{"compound": "kesterite-type CZTSe", "system": "+2% biaxial strain in the (001) plane", "method": "PET-MAD-S 1.6 (machine-learned potential)", "volume [Å³ per atom]": 24, "experiment": "unstrained Cu2ZnSnSe4 (I-42m): volume = 22.93 Å³/atom (diffraction)"}
{"compound": "W5Ru3 intermetallic", "space_group": "Pm", "method": "r²SCAN", "volume [Å³ per atom]": 15}